First-principles data

Formula, Space group, Functional, Result, experiment
MgAl2S4, I-4, HSE06, theoretical minimum direct band gap 4.52 eV, "MgAl2S4 (Pnma): band gap = 4.14 eV (single crystal, 300 K, optical energy gap)"
CoAlO2(OH)2, P21/m, HSE06, theoretical minimum direct band gap 4.29 eV, -
LiCaP, Pnma, r²SCANh, theoretical minimum direct band gap 2.16 eV; crystal density 2.27 g/cc; ΔE vs. competing phases -81 meV/atom, -
Cs2GaF5, P4/mmm, HSE06, theoretical minimum direct band gap 7.76 eV; crystal density 4.03 g/cc; ΔE vs. competing phases -10 meV/atom, -